cubic VAlO3 (space group Pm-3m, No. 221) by r²SCAN => average volume per atom 9.3 Å³/atom
monoclinic Zn7HgSe4S4 (space group Pm, No. 6), under biaxial strain of -1% in the (001) plane by Stillinger-Weber (force field) => average volume per atom 21.8 Å³/atom
vacancy-ordered double perovskite cesium tellurium chloride by PET-OMat-S (machine-learned potential) => average volume per atom 35.5 Å³/atom [lab value: volume 31.69 Å³/atom (diffraction)]
hexagonal CaLiP (space group P-62m, No. 189) by r²SCAN => average volume per atom 19.4 Å³/atom
tetragonal CdPbS2 (space group I4/mcm, No. 140) by r²SCAN+rVV10 => average volume per atom 22.3 Å³/atom
FeCoNi2 (space group Pmma) by MACE-MPA-0 (machine-learned potential) => average volume per atom 11.2 Å³/atom
rhombohedral AlIn3N2As2 (space group R3m, No. 160) by GGA-PBE => average volume per atom 20.9 Å³/atom
FeB-type hafnium monosilicide (space group Pnma, No. 62) by PET-MAD-S 1.6 (machine-learned potential) => average volume per atom 16.9 Å³/atom [lab value: volume 16.97 Å³/atom (diffraction)]
orthorhombic RuWNb2O8 (space group Cmm2, No. 35) by GGA-PBE => average volume per atom 11.5 Å³/atom
hexagonal Ni2La2I (space group P-6m2, No. 187) by MACE-MPA-0 (machine-learned potential) => average volume per atom 26.7 Å³/atom
orthorhombic Ga2PAs (space group Pmn21, No. 31) by rev-vdW-DF2 => average volume per atom 22.2 Å³/atom
gallium antimonide, under biaxial strain of +3% in the (001) plane by SevenNet-0 (machine-learned potential) => average volume per atom 30.8 Å³/atom
trigonal AlGa5P6 (space group P3m1, No. 156), [1-100] axis strained uniaxially by +0.5% by GFN1-xTB (tight binding) => average volume per atom 22.4 Å³/atom
tetragonal niobium dioxide (space group I41/amd, No. 141) by GGA-PBE => average volume per atom 12.1 Å³/atom [lab value: NbO2 (I41/a): volume 11.72 Å³/atom (diffraction)]
zavaritskite (bismuth oxyfluoride) by SevenNet-l3i5+D3(BJ) (machine-learned potential) => average volume per atom 14.6 Å³/atom [lab value: volume 14.57 Å³/atom (diffraction)]
Na4AsBr (space group I4/mmm), -3% biaxial strain in the (001) plane by GGA-PBE => average volume per atom 27.5 Å³/atom
orthorhombic GaInPSb (space group Pmm2, No. 25), under biaxial strain of +1.2% in the (100) plane by r²SCAN => average volume per atom 27.6 Å³/atom
trigonal Si2CGe (space group P3m1, No. 156), [0001] axis strained uniaxially by -2.25% by CHGNet 0.3.0 (machine-learned potential) (remark: doubtful: it relaxed to a cell whose proportions differ from the given one's by over 8%) => average volume per atom 14.5 Å³/atom
tetragonal ZnHgTe2 (space group P-4m2, No. 115), [110] axis strained uniaxially by -0.75% by PBE+D4 => average volume per atom 31.9 Å³/atom
tetragonal HgMgI4 (space group P-4m2, No. 115) by CHGNet 0.3.0+D3(BJ) (machine-learned potential) => average volume per atom 39.1 Å³/atom
MnFeCr4S8 (space group F-43m) by GGA-PBE (remark: not the ground state) => average volume per atom 18.3 Å³/atom
monoclinic ZrLa2BaO6 (space group P21/c, No. 14), [010] axis strained uniaxially by -1% by GGA-PBEsol => average volume per atom 16.8 Å³/atom
tetragonal ScLiBa2O4 (space group P4/mmm, No. 123) by GGA-PBEsol => average volume per atom 16.9 Å³/atom
rhombohedral AlLaSc2O6 (space group R3, No. 146) by MACE-MPA-0 (machine-learned potential) => average volume per atom 12.2 Å³/atom